formula, space group, system, lab value, functional, mean atomic volume [A^3/atom]
GaAl2P2As, #8, "biaxial ε_∥ = +1%, (001) plane", -, SevenNet-0 (machine-learned potential), 22.0
Ca2ZrRuO6, #123, -, -, GGA-PBEsol, 12.7
ordered Sn0.5Ge0.5, #44, -, -, rSCAN, 29.0
rock-salt CaSe, Fm-3m, -, -, GGA-PBEsol, 25.7
GeSiC2, P3m1, -1% biaxial strain in the (0001) plane, -, LDA, 10.8
SnGe5Si10, P1, -1.2% uniaxial strain along [010], -, PET-OMat-S (machine-learned potential), 22.0
Zr2NO, #166, external pressure of 10 GPa, -, SevenNet-l3i5 (machine-learned potential), 11.8
ordered Hf0.5Ti0.5C, #12, "biaxial ε_∥ = +1.2%, (100) plane", -, GGA-PBEsol, 11.3
ordered Si0.5Ge0.5, #156, -, -, LDA, 20.9
CdGe2SnTe5, #156, -, -, optB88-vdW, 30.8
CaF2-type platinum dialuminide, -, "biaxial ε_∥ = -2%, (001) plane", unstrained PtAl2 (Fm-3m): volume = 17.20 Å³/atom (diffraction), MEAM (force field), 18.7
Ga4Al2P5As, Cm, +2% biaxial strain in the (001) plane, -, GFN1-xTB (tight binding), 22.7